When Sr2GeSe4 [Ama2] (-1.5% biaxial strain in the (001) plane) is calculated with GLLB-SC, the computed band gap is 3.0 eV. Experiment gives unstrained Sr2GeSe4 (Ama2) a band gap of 2.0 eV (optical).
We ran DFT (PBEsol) on NbTaW6 [P4/mmm] (remark: doubtful: the k-mesh, or the interpolation on it, may be too coarse) and found that its density of states within about 0.2 eV of the Fermi level is 0.374 states/eV per atom.
We ran DFT (r2SCAN) on BIn2LaNi2 [P4/mmm] and found that its volume is 18 Å³/atom.
When Hg3MgTe4 [P-43m] is calculated with DFT (PBEsol), the longitudinal speed of sound in a polycrystal is 2.884 km/s, the transverse speed of sound in a polycrystal is 1.370 km/s and the elastic Debye temperature is 141.2 K.
When CTi3 [Immm] is calculated with hybrid DFT (HSE06), the density of states within about 0.2 eV of the Fermi level is 0.608 states/eV per atom and the mean Fermi velocity is 3.533 10⁵ m/s.
When CoSiZr [P4/nmm] is calculated with LDA (VWN), the computed band gap is 0.0 eV.
We ran DFT (r2SCAN) on Al2Cu2HfPd2Ti [P-4m2] and found that its volume is 15 Å³/atom.
When Ba2HSb [P4/nmm] is calculated with DFT (PBEsol), the density is 5.359 g/cm³, the mean distance to the nearest neighbour is 2.829 Å, the lattice constant a is 5.066 Å, the lattice constant c is 9.597 Å and the mean distance from the Ba site to its first shell of neighbours is 2.652 Å.
We ran LDA (VWN) on LaSb2O4Cl [P4/mmm] and found that its computed band gap is 0.6 eV.
When CaHInSn [P3m1] is calculated with PET-MAD-S 1.6 (machine-learned potential), the energy of formation is -0.4 eV/atom.
When IrLi2Sb [F-43m] is calculated with hybrid DFT (HSE06), the density of states within about 0.2 eV of the Fermi level is 0.364 states/eV per atom and the mean Fermi velocity is 8.646 10⁵ m/s.
When FeGe3La [I4mm] ((001) in-plane biaxial strain of -1.5%) is calculated with PBEsol+DMFT, the computed band gap is 0.0 eV.
When Al2Cr3Fe2Re [Fmmm] is calculated with DFT (r2SCAN), the density of states within about 0.4 eV of the Fermi level is 0.853 states/eV per atom, the shear modulus (Hill average) is 137.5 GPa, the Young's modulus (Hill average) is 348.4 GPa, the highest zone-centre vibration of the computed cell is 443.6 cm⁻¹, the Poisson's ratio (Hill average) is 0.267 and the longitudinal speed of sound in a polycrystal is 6.998 km/s.
We ran DFT-LDA on CdMoN2 [P63mc] (remark: doubtful: it includes the strain energy of another functional's geometry) and found that its energy of formation is -0.4 eV/atom.
When K2S3SeY2 [Cm] is calculated with PET-OMat-S (machine-learned potential), the transverse speed of sound in a polycrystal is 2.637 km/s and the elastic Debye temperature is 289.4 K.
When Ag3AuPt2 [P4/mmm] (pressure: 3 GPa) is calculated with DFT-LDA, the volume is 15 Å³/atom.